First-principles data

Crystal & Space group & System & Theory & Remark & Result & experiment \\
\hline
trigonal GeSi5 & P3m1 & biaxially strained by -1.5% in the (0001) plane & PET-OMAD-S (machine-learned potential) & - & volume 20.0 Å³/atom & - \\
AlB4P4Sb & I-4 & - & HSE06 & - & theoretical band gap 1.74 eV & - \\
monoclinic PdPtAuCu2 & Cm & under 5 GPa pressure & r²SCAN & - & longest distance from Pt to its first shell of neighbours 2.770 Å; change in volume -2.527 % & - \\
trigonal CoNiW2P4 & P-3m1 & - & r²SCAN & - & volume 13.2 Å³/atom & - \\
TiNbRu3Al & Amm2 & - & PBEsol & - & elastic Debye temperature 496.7 K & - \\
orthorhombic Ta2O5 & Cmmm & under +3.6% shear between [100] and [010] & HISS+SOC & - & theoretical smallest direct gap 5.078 eV & unstrained Ta2O5 (Amm2): band gap = 4.0 eV (powder, diffuse reflectance) \\
HfWSe4 & C2/m & - & rVV10 & without LO-TO splitting & top optical phonon 233 cm-1 & - \\
tetragonal Pb4SSe2Te & P4mm & - & LDA & - & theoretical band gap 0.25 eV & - \\
trigonal Pt9Al2Sn & P-3m1 & - & HSE06 & - & lowest optical phonon at the zone centre (negative if imaginary) 43.98 cm⁻¹ & - \\
BC8 Si & - & biaxially strained by -1% in the (111) plane & HSE06 & - & volume 17.8 Å³/atom & unstrained Si (Ia-3): volume = 18.26 Å³/atom (diffraction) \\
hexagonal MoVTe4 & P-6m2 & - & r2SCAN+rVV10 & - & energy of formation -0.36 eV/atom & - \\
YNi2GeAs & I4mm & on the lattice of YNi2GeP & rSCAN & - & density of states within about 0.2 eV of the Fermi level 0.412 states/eV per atom & - \\